First-principles data

| compound | space group | case | expt. | theory | remark | result |
|---|---|---|---|---|---|---|
| CdGa4As4S | R3m | - | - | AMSET (on r²SCAN's bands) | - | mobility of electrons in the cell 3216.1 cm²/(V s); mobility of holes in the cell 329.6 cm²/(V s) |
| In3CrF6 | R-3 | (11-20) facet | - | r²SCAN+U | perhaps lowered by a distortion | surface energy 0.18 J/m2 |
| BaCr2As2 | I4/mmm | - | band gap 0 eV (ThCr2Si2 type tetragonal, metallic, no gap) | r²SCAN+DMFT at 600 K with a fixed double counting, paramagnetic | - | paramagnet's gap by DMFT 0.0 eV; instantaneous local moment by DMFT 3.665 μB |
| Ba3CrS5 | P6_3/mcm | - | - | r2SCAN meta-GGA | - | energy of formation -1.86 eV/atom |
| HfMoSi | Pnma | - | - | the RPA on the volume (on r²SCAN's orbitals) | - | volume by the RPA 16.36 Å³ per atom |
| Cs3BAs2 | C2/c | - | - | the RPA on the volume (on r²SCAN's orbitals) | - | volume by the RPA 38.66 Å³ per atom |
| tellurium dibromide (TeBr2) | P1 | (021) facet | - | r²SCAN+rVV10 | - | surface energy 0.18 J/m2 |
| Zn2Sn2As3P | C2 | (001) surface | - | r²SCAN+rVV10 | - | surface energy 0.81 J/m2 |
| Zr5NiSb3 | P6_3/mcm | - | - | r2SCAN meta-GGA | - | shear modulus 69 GPa; Young's modulus 174 GPa |
| K2Mn3O7 | P-1 | - | - | r2SCAN meta-GGA | - | density 3.81 g/cm³; energy above competing phases -26 meV/atom; cohesive energy 4.66 eV/atom |
| Li2SO4·H2O | P2_1 | - | formation enthalpy -414.2 kcal/mol for Li2SO4(H2O) (298 K) | r2SCAN meta-GGA | - | energy of formation -1.75 eV/atom |
| Sc5SbTe5 | C2/m | - | - | r2SCAN meta-GGA | - | energy of formation -1.35 eV/atom |
| AlB2-type yttrium diboride | - | - | - | r2SCAN meta-GGA | - | energy of formation -0.63 eV/atom |
| MgCuAs | P4/nmm | (001) surface | - | r2SCAN meta-GGA | - | surface energy 0.65 J/m2 |
| Fe3B2 | P4/mbm | - | - | r2SCAN meta-GGA | - | magnetisation μ0M in r2SCAN 1.89 T |
| C4H12NBr | P4/nmm | - | - | HSE06 hybrid DFT | - | calculated band gap 6.13 eV |